According to PET-OMat-S (machine-learned potential), Ba2PVO6 (P4/mmm, No. 123) has a volume of 12.7 Å³ per atom.
At the DFT (PBE) level, rhombohedral Bi (remark: doubtful) shows a density of states within about 0.4 eV of the Fermi level of 0.165 states/eV per atom.
According to DFT (PBEsol), ZnCoTe2 (P-3m1, No. 164) (uniaxial strain ∥ [11-20]: -1.5%) has a lattice constant a of 4.209 Å, a lattice constant c of 5.159 Å, a density of 8.051 g/cm³, a mean distance to the nearest neighbour of 2.614 Å, a shortest distance from Te to its first shell of neighbours of 2.648 Å and a longest distance from Te to its first shell of neighbours of 2.834 Å.
At the DFT (r2SCAN) level, VNb2WO8 (Pm, No. 6) shows a magnetic moment of 0.21 μB per atom.
According to DFT (LDA), Nb6BiSb (Pm-3) has a calculated band gap of 0.00 eV.
At the DFT (PBEsol) level, inverse perovskite InSc3N (under biaxial strain of -1.5% in the (001) plane) shows a lowest optical phonon at the zone centre (negative if imaginary) of 156.3 cm⁻¹.
According to DFT (PBEsol), LiNaS2 (P3m1, No. 156) (under biaxial strain of +1.5% in the (0001) plane) has a strain normal to the (0001) plane of -0.484 %.
At the DFT (PBE) level, Co2Mn6CN (P4/mmm, No. 123) shows a formation energy of 0.00 eV per atom.
At the DFT (PBEsol) level, Pb3Sn2O7 (I4/mmm) (at 5 GPa) shows a volume of 14.0 Å³ per atom.
At the DFT (LDA) level, TiMoN2 (P63/mmc) (+2% biaxial strain in the (0001) plane) shows a density of states within about 0.2 eV of the Fermi level of 0.459 states/eV per atom, an energy relative to the unstrained cell of 16.15 meV/atom and a mean in-plane stress, positive in tension of 13.17 GPa.
According to revTPSS, Sn2ScTaO6 (Pmm2) (remark: doubtful: it includes the strain energy of another functional's geometry) has a formation energy of -2.33 eV per atom.
At the WC level, AlInSc2N4 (Cmmm, No. 65) shows a calculated band gap of 0.87 eV.
According to DFT (PBE), Fe4Ho3Ge4 (Immm, No. 71) has a volume of 17.1 Å³ per atom.
At the HSE06@PBE level, Zn2CdMgO4 (Amm2, No. 38) (uniaxial strain ∥ [010]: -0.75%) shows a calculated smallest direct gap of 2.242 eV.
According to DFT (PBE), SnSi2CGe2 (Imm2, No. 44) (+3.6% (100) biaxial strain, out-of-plane dimension fixed) (remark: doubtful) has an energy relative to the unstrained cell of 32.16 meV/atom.
According to DFT (r2SCAN), ilmenite-type ZnTiO3 (R-3) has a lattice constant a of 5.081 Å, a lattice constant c of 13.89 Å, a density of 5.172 g/cm³ and a mean distance to the nearest neighbour of 1.908 Å. In the lab, ZnTiO3 (R-3) shows a = 5.078, c = 13.924 Å (single crystal, single-crystal X-ray diffraction) and a density of 5.12 g/cm³ (298 K).
According to rev-vdW-DF2, W4SSe6Te (Cm) (-2.25% biaxial strain in the (100) plane) has a hole mass (harmonic mean over directions) of 1.277 m_e, an energy relative to the unstrained cell of 15.32 meV/atom and a mean in-plane stress, positive in tension of -5.335 GPa.
According to PET-OMat-S (machine-learned potential), InBAsSb (Pmm2, No. 25) (remark: without LO-TO splitting) has a highest zone-center phonon of 570 cm⁻¹.
According to rigid-ion Morse (force field), SnSrO3 (P4/mbm, No. 127) (under biaxial strain of +0.8% in the (001) plane) has an energy relative to the unstrained cell of 1.432 meV/atom and a mean in-plane stress, positive in tension of 2.106 GPa.
According to DFT (PBEsol), AgNbS3 (R3c) (+2.4% uniaxial strain along [1-100]) has a calculated band gap of 0.17 eV.
According to PET-OMat-S (machine-learned potential), Nb4TaN5 (P-6m2, No. 187) has a formation energy of -1.16 eV per atom.
According to DFT (PBEsol), SiO2 (P6222, No. 180) (at p = 4 GPa) has an enthalpy relative to the P41212 structure of 18.61 meV/atom.
According to DFT (PBEsol), GeSiO4 (C2221, No. 20) has an electron effective mass of 0.54 electron masses.
According to DFT (r2SCAN), Sc3GaO6 (R3, No. 146) (under biaxial strain of -1% in the (0001) plane) has an energy relative to the unstrained cell of 2.943 meV/atom and a mean in-plane stress, positive in tension of -3.971 GPa.
At the DFT (PBEsol) level, TiZr2HfSe8 (P-42m, No. 111) shows a calculated smallest direct gap of 0.254 eV.
At the DFT (PBE) level, SnPbS3 (R3m, No. 160) shows a formation energy of -0.34 eV per atom.
At the revPBE+D3(BJ) level, ZnMgO2 (Pmm2, No. 25) (Pmm2-ordered) (remark: doubtful: it includes the strain energy of another functional's geometry) shows an energy relative to the Pm order of 4.355 meV/atom.
At the DFT (LDA) level, ZrO2 (Pca21, No. 29) (uniaxial strain ∥ [100]: +2.4%) shows a calculated smallest direct gap of 3.910 eV. In the lab, unstrained ZrO2 (monoclinic, P21/c) shows a smallest direct gap of 5.3 eV (electron energy loss spectroscopy).
At the GFN1-xTB (tight binding) level, fluorite-type CoSi2 (Fm-3m, No. 225) (at p = 12 GPa) (remark: without LO-TO splitting) shows a highest zone-center phonon of 392 cm⁻¹.
At the DFT (PBEsol) level, Ta2Si (I4/mcm, No. 140) (under biaxial strain of +0.5% in the (001) plane) shows a density of states within about 0.2 eV of the Fermi level of 0.559 states/eV per atom, an energy relative to the unstrained cell of 0.908 meV/atom and a mean in-plane stress, positive in tension of 2.049 GPa.
According to PBE+D3(BJ), Al2Ga2InAs5 (I-4m2, No. 119) (under biaxial strain of +1% in the (001) plane) has an electron effective mass of 0.05 electron masses.
According to DFT (r2SCAN), InAgCl4 (C2/m, No. 12) (under biaxial strain of +0.75% in the (100) plane) has a calculated band gap of 2.20 eV.